{"formula": "Ti8NbVCo2", "sg": "I4/mmm", "case": "+3% biaxial strain in the (001) plane, other dimensions held", "xc": "HSEsol+SOC", "theoretical band gap [eV]": 0.00}
{"formula": "chalcopyrite ZnSnAs2", "case": "+0.5% (001) biaxial strain", "xc": "HSE06", "theoretical band gap [eV]": 0.61, "lab value": "unstrained ZnSnAs2 (chalcopyrite, I-42d): band gap 0.73 eV (at Γ)"}
{"formula": "Ga5AlAs4Sb2", "sg": "P3m1", "xc": "LDA", "theoretical band gap [eV]": 0.00}
{"formula": "Ca8N2Bi2TeSe", "sg": "Amm2", "xc": "r2SCAN0", "theoretical band gap [eV]": 2.31}
{"formula": "HfZn2", "sg": "P6/mmm", "xc": "HSE06", "theoretical band gap [eV]": 0.00, "lab value": "HfZn2 (cubic Laves, MgCu2 type, Fd-3m): band gap 0 eV (a metal, no gap)"}
{"formula": "Y2ZrP3", "sg": "I4/mmm", "xc": "HSE06", "theoretical band gap [eV]": 0.00}
{"formula": "MoIr2Al", "sg": "P4/mmm", "xc": "PBEsol+DMFT", "theoretical band gap [eV]": 0.00}
{"formula": "ordered In0.5Ga0.5N", "sg": "R3m", "case": "+2% biaxial strain parallel to (0001), zero out-of-plane strain", "xc": "HSE06", "theoretical band gap [eV]": 1.12, "lab value": "In0.5Ga0.5N (alloy, wurtzite, P63mc): band gap 1.75 eV (film, 295 K, optical absorption)"}
{"formula": "ZnGeP2", "sg": "P-4m2", "xc": "HISS+SOC", "theoretical band gap [eV]": 1.25, "lab value": "ZnGeP2 (I-42d): band gap 2.0 eV (single crystal, absorption edge and electroreflectance)"}
{"formula": "LaCoNiAs2", "sg": "I-4m2", "case": "-3% axial strain in the [001] direction", "xc": "HSE06", "theoretical band gap [eV]": 0.00}
{"formula": "BaAl2ZrO6", "sg": "P-3m1", "xc": "B1WC", "theoretical band gap [eV]": 3.61}
{"formula": "2H-WSe2", "case": "+1.2% shear, axes [11-20] and [1-100]", "xc": "LDA", "theoretical band gap [eV]": 0.97, "lab value": "unstrained WSe2 (layer-type, P63/mmc): band gap 1.2 eV"}